rock-salt LaSe by DFT-PBEsol => V/N 27.3 Å³/atom [measured: volume = 27.82 Å³/atom (diffraction)]
CrPrCaO$_4$ (space group Cmc2$_1$) by r²SCAN+U => V/N 12.6 Å³/atom
Mn4Fe2Ga3 (space group P-3m1) by DFT-r2SCAN => V/N 13.6 Å³/atom
MgSi$_{64}$ (space group P$\bar{4}$3m), no spin by DFT-r2SCAN => V/N 20.0 Å³/atom
Gd$_2$Te$_4$O$_{11}$ (space group C2/c) by DFT-r2SCAN => V/N 14.9 Å³/atom [measured: volume = 14.67 Å³/atom (diffraction)]
MgSbO$_2$Cl (space group P2$_1$/m) by r²SCAN+rVV10 => V/N 16.0 Å³/atom
MnIr$_2$Si (space group I4/mmm) by DFT-r2SCAN => V/N 13.4 Å³/atom
SnHgAg$_2$S$_4$ (space group I$\bar{4}$2m) by DFT-HSE06 => V/N 24.9 Å³/atom
Zn$_{15}$HgAg$_8$B$_8$O$_{32}$ (space group I$\bar{4}$) by r²SCANh => V/N 10.4 Å³/atom
ErCu4Be (space group R3m) by DFT-r2SCAN => V/N 13.3 Å³/atom
Pm3Al (space group P63/mmc) by DFT-r2SCAN => V/N 28.8 Å³/atom
ZrTi3N4 (space group Cmmm) by r²SCAN+rVV10 => V/N 10.1 Å³/atom